Calculated properties

Calculations on CO₆Sn₂ in C222 with LDA yield an atomic volume of 15.5 A^3/atom. With PET-OMAD-S (machine-learned potential), we obtain for MoRe in P3m1 (at a pressure of 16 GPa) an atomic volume of 14.3 A^3/atom. Measurements on unstrained Se (P3221) find a volume of 27.10 Å³/atom (diffraction). With PBE+D4, we obtain for trigonal Se (+1.6% [11-20] uniaxial strain) an atomic volume of 24.5 A^3/atom. With PBE+U, we obtain for CoMnO₂ in R-3m an atomic volume of 10.5 A^3/atom. As measured, unstrained MgZn2 (P63/mmc) has a volume of 16.23 Å³/atom (diffraction). Calculations on C15 MgZn2 in Fd-3m (-3% biaxial strain in the (001) plane) with r²SCAN yield an atomic volume of 15.5 A^3/atom. With PET-OMat-S (machine-learned potential), we obtain for wurtzite GaSb in P63mc (-2% biaxial strain in the (10-10) plane) an atomic volume of 29.2 A^3/atom. Calculations on C₂SrV₂ in P4mm (NM calculation) with GGA-PBE yield an atomic volume of 16.9 A^3/atom. With MACE-MPA-0 (machine-learned potential), we obtain for ordered Si₀.₅Sn₀.₅ in P6₃mc an atomic volume of 27.3 A^3/atom. With MACE-MPA-0 (machine-learned potential), we obtain for MgMnSeTe in Pm an atomic volume of 23.2 A^3/atom. Experiment gives ClFSr (P4/nmm) a volume of 19.74 Å³/atom (diffraction). Calculations on PbFCl-type ClFSr with GGA-PBEsol yield an atomic volume of 19.3 A^3/atom. Calculations on ordered NiGe₀.₂₅Si₀.₇₅ in R3 (biaxially strained by -1% in the (0001) plane) with PET-OMat-S (machine-learned potential) yield an atomic volume of 11.8 A^3/atom. Calculations on PbSe₅Sn₄ in I4/mmm with GGA-PBEsol yield an atomic volume of 26.8 A^3/atom. With r²SCAN, we obtain for C₃NbTa₂ in P-6m2 an atomic volume of 13.1 A^3/atom. With r²SCAN, we obtain for HgPbSSe in Pmm2 an atomic volume of 32.6 A^3/atom. Measurements on unstrained MgTe (P63mc) find a volume of 33.00 Å³/atom (diffraction). With PBE+D3(BJ), we obtain for MgTe in Fm-3m (-2% [111] uniaxial strain) an atomic volume of 25.1 A^3/atom. With MEAM (force field), we obtain for CoFe₃Ni in Fmm2 an atomic volume of 11.5 A^3/atom. With r²SCAN, we obtain for CNZr₂ in R-3m an atomic volume of 12.6 A^3/atom. Experimentally, RbNiF3 (P63/mmc) has a volume of 14.10 Å³/atom (diffraction). With RPBE, we obtain for cubic RbNiF3 in Pm-3m an atomic volume of 14.7 A^3/atom. Experimentally, ZnS (F-43m) has a volume of 19.84 Å³/atom (diffraction). Calculations on zinc-blende ZnS in F-43m with MACE-MPA-0 (machine-learned potential) yield an atomic volume of 20.2 A^3/atom. When O5Ta2 (Pmmm) is measured, the volume is 12.73 Å³/atom (diffraction). Calculations on O₅Ta₂ in Cmmm (P2/m before relaxation) with LDA yield an atomic volume of 13.6 A^3/atom. Calculations on BiC₂GaSc₆ in P4/mmm (+3% [001] uniaxial strain) with GGA-PBEsol yield an atomic volume of 18.3 A^3/atom. Experiment gives GaN (P63mc) a volume of 11.52 Å³/atom (diffraction). Calculations on wurtzite GaN in P63mc with GGA-PBE yield an atomic volume of 11.9 A^3/atom. With GGA-PBEsol, we obtain for ordered Sn₀.₅Ge₀.₅ in R-3m (biaxially strained by +2% in the (0001) plane) an atomic volume of 29.6 A^3/atom. Calculations on SnGeSi2O8 in Pm (-2.25% biaxial strain in the (100) plane) with SevenNet-l3i5 (machine-learned potential) yield an atomic volume of 9.3 A^3/atom.